Computed values

Task: estimate the r2SCAN+rVV10 result for KAu₃Te₂ in P-3m1, no. 164.
Answer: conduction-band effective mass 0.58 m₀

Q: What does r2SCAN give for CaRh₂Ga₂ in P4/nmm, no. 129?
A: The average partial charge on calcium by Bader partitioning is 1.44 e, the average partial charge on rhodium by Bader partitioning is -0.99 e and the average partial charge on gallium by Bader partitioning is 0.27 e.

Q: What does r2SCAN give for KOs₂O₆ in P-1, no. 2?
A: The modulus of rigidity (G) is 59.7 GPa, the modulus of elasticity is 150 GPa, the Poisson ratio (ν) is 0.26, the ρ is 7.70 g/cc, the bulk modulus B is 89.3 GPa and the universal anisotropy factor A_U is 1.1.
Experiment gives KOs2O6 (Fd-3m) a bulk modulus of 154 GPa (295 K, synchrotron powder XRD in a diamond anvil cell to 32.5 GPa).

Q: What does r2SCAN+rVV10 give for ScZrSb₂ in I4₁/amd, no. 141?
A: The Zr quadrupolar coupling constant C_Q (absolute value) is 1.06 MHz, the position of the highest-frequency peak in the zirconium NQR spectrum is 0.319 MHz, the V_zz at the Sb nucleus is 0.79 ×10²¹ V/m², the Sb-site field-gradient asymmetry parameter is 0.52, the Sb quadrupolar coupling constant C_Q (absolute value) is 10.4 MHz and the position of the highest-frequency peak in the antimony NQR spectrum is 2.98 MHz.

Task: estimate the r2SCAN result for Mg₆GaSn in P4/mmm, no. 123.
Answer: reflectance at a wavelength of 450 nm 76 %, reflectance at a wavelength of 550 nm 78 %, reflectance at a wavelength of 633 nm 77 % and reflectance at a wavelength of 650 nm 75 %

Task: estimate the r2SCAN result for Ti₄Ir₃ in P-1, no. 2.
Answer: NN Ti–Ir separation 2.60 Å and minimum Ti–Ti interatomic distance 2.67 Å

Task: estimate the r2SCAN result for Ti₆MnFe₅ in Cmmm, no. 65.
Answer: mean Ti Bader volume 9.5 Å^3, mean Mn Bader volume 15.4 Å^3 and mean Fe Bader volume 16.1 Å^3

Q: What does r2SCAN give for SrMg₉Pd₃ in C2/m, no. 12?
A: The number of electrons in occupied 4d states per Pd atom is 9.7 and the centre of gravity of the occupied Pd 4d states with respect to the Fermi energy is -3.07 eV.

Q: What does r2SCAN+rVV10 give for K₂LiAsBr₆ in R-3, no. 148?
A: The heat of formation is -1.31 eV per atom.

Task: estimate the r2SCAN result for Sr₃CaCl₄F₄ in P4mm, no. 99.
Answer: V_zz at the Ca nucleus 0.94 ×10²¹ V/m², Ca-site field-gradient asymmetry parameter 0.00, Ca quadrupolar coupling constant C_Q (absolute value) 0.929 MHz and position of the highest-frequency peak in the calcium NQR spectrum 0.199 MHz

Task: estimate the r2SCAN result for La₂NiIn in P4/mmm, no. 123.
Answer: absorption cross section per unit volume of a small sphere in water from 400 to 700 nm 17 μm²/μm³ and absorption cross section per unit volume of a small sphere in water from 700 to 1350 nm 5.2 μm²/μm³

Task: estimate the r2SCAN result for Rh₃PtB in C2/m, no. 12.
Answer: Fermi-level density of states 0.90 per eV per atom

Task: estimate the r2SCAN result for Ag5Au12Al2 in Immm.
Answer: mean imaginary part of the interband dielectric function from 800 to 2500 nm 44

Task: estimate the r2SCAN result for HgNi2S3 in P-3m1.
Answer: NN Ni–S separation 2.20 Å and NN Hg–Ni separation 2.73 Å

Q: What does r2SCAN+rVV10 give for Nb₂NiTe₂Se₄ in C2/m, no. 12?
A: The volume per atom is 24.0 Å3/atom.

Q: What does r2SCAN give for aluminium arsenide in P4₂/mnm, no. 136?
A: The energy spacing of the two uppermost valence bands is 0.00 eV.